dhcp aluminium (P6₃/mmc), biaxially strained by +0.75% in the (0001) plane by PET-MAD-S 1.6 (machine-learned potential) => minimum optical phonon frequency ω_min at the Γ point (imaginary modes negative) 90.78 cm^-1
FeCo₄Zn₂Sn (P4/mmm) by MACE-MPA-0 (machine-learned potential) => bulk modulus K 173 GPa
C₄F₆ (R-3m), pressure: 4.5 GPa by rVV10 => cell volume per atom 10.9 Å3/atom
Ag₃Cu₇ (C2/m) by r2SCAN => density of states within about 0.2 eV of the Fermi energy 0.269 states/eV per atom
YPdSb₂ (P4/nmm) by PBEsol+D3(BJ) => density of states within about 0.4 eV of the Fermi energy 0.546 states/eV per atom, maximum phonon frequency at Γ (simulation cell) 192.5 cm^-1
PbH₄ (C2/c), pressure: 2 GPa by DD-r²SCANH => calculated band gap Eg 5.60 eV
ordered CdSe₀.₂Te₀.₈ (I-4) by PET-MAD-S 1.6 (machine-learned potential) => enthalpy of formation -0.61 eV/atom
ZrIr₂Pt (P4/mmm) by r2SCAN => density of states within about 0.2 eV of the Fermi energy 0.441 states/eV per atom, average band velocity magnitude at EF 6.029 10⁵ m/s, Hill-averaged shear modulus GH 161.7 GPa, isotropic Young's modulus in the Voigt–Reuss–Hill (VRH) scheme 405.9 GPa, C11 448.4 GPa, C12 180.0 GPa
VPd₆Au₂ (C2/m), +4.5% shear deformation between [001] and [010] by HSE06 => calculated band gap Eg 0.00 eV
GaAl₄P₂As₃ (I-4m2) by MACE-MPA-0 (machine-learned potential) (remark: without LO-TO splitting) => highest Γ-point phonon frequency 399 cm^-1
Eu₂CuAu₃Sn₄ (C222) by r2SCAN => density of states within about 0.2 eV of the Fermi energy 0.749 states/eV per atom, spin polarization near the Fermi level 57.72 %, largest atomic spin magnetic moment 6.506 μB
ZrP₂O₆H₂ (P-3m1) by SevenNet-0+D3(BJ) (machine-learned potential) => bulk modulus K 44 GPa
Ca₅O₄Se (C2/m) by HSE06 (remark: doubtful: it includes the strain energy of another functional's geometry) => enthalpy of formation -2.72 eV/atom
NiGaF₅ (Immm), at the lattice parameters of ZnGaF₅ by HSE06 => largest atomic spin magnetic moment 1.833 μB
Ta₇Pt₆ (R-3m) by MACE-MPA-0 (machine-learned potential) => cell volume per atom 16.8 Å3/atom
Ca2MgAu4Ga3 (P-4m2) by r2SCAN => cell volume per atom 20.7 Å3/atom
tin dibromide (SnBr₂) (P-3m1) by GW (G0W0@r²SCAN) => calculated band gap Eg 3.01 eV [measured: SnBr2 (Pnma): band gap 3.4 eV]
YGe₂ (P6/mmm) by HSE12s => calculated band gap Eg 0.00 eV [measured: YGe2 (phase not stated): band gap 0 eV (a metal, no gap)]
MgSc₂SiN₄ (I-42m), at the lattice parameters of MgGa₂SiN₄ by PBEsol => electron effective mass 0.71 m0
PbVO₃ (P2₁/m), ferromagnetic by WC => calculated band gap Eg 0.33 eV
PbS2 (P4/nmm) by r2SCAN (remark: without LO-TO splitting) => highest Γ-point phonon frequency 208 cm^-1
zinc-blende Si₀.₅Ge₀.₅, -1.2% [001] uniaxial strain by GFN1-xTB (tight binding) => cell volume per atom 23.1 Å3/atom
CdCr₂TiO₆ (R3) by r2SCAN => minimum optical phonon frequency ω_min at the Γ point (imaginary modes negative) 113.5 cm^-1
ε-cobalt metal (P4₁32), -4.5% (110) biaxial strain, out-of-plane dimension fixed by HSE06 => magnetic moment per atom 1.86 Bohr magnetons per atom [measured: unstrained Co (P63/mmc): saturation moment per atom 1.72 μB (single crystal, Magnetization curves down to 2.4 K)]
SnH8 (I-4m2), at 1 GPa by rev-vdW-DF2 => electron effective mass 0.52 m0
GeS2 (I-42d), +1% biaxial strain in the (100) plane by PBEsol+D3(BJ) => direction-averaged hole mass mh (harmonic mean) 0.496 m0, strain-induced change in total energy 0.961 meV/atom, average in-plane stress (tensile positive) 0.702 GPa
dimercury difluoride (HgF) (I4/mmm), pressure: 1 GPa by optPBE-vdW => calculated band gap Eg 1.41 eV
V₂Al (Fmmm) by HSEsol => cell volume per atom 13.4 Å3/atom
ZnMoO₃ (R-3) by PBEsol (remark: without LO-TO splitting) => highest Γ-point phonon frequency 683 cm^-1
C10H22 (P-1), at 2 GPa by CAM-B3LYP => calculated band gap Eg 11.40 eV
MgHgGe₂P₄ (I-4) by LDA => calculated minimum direct band gap 0.890 eV
ordered Si₀.₅Ge₀.₅O₂ (P2₁/c) by SCAN => electron effective mass 0.38 m0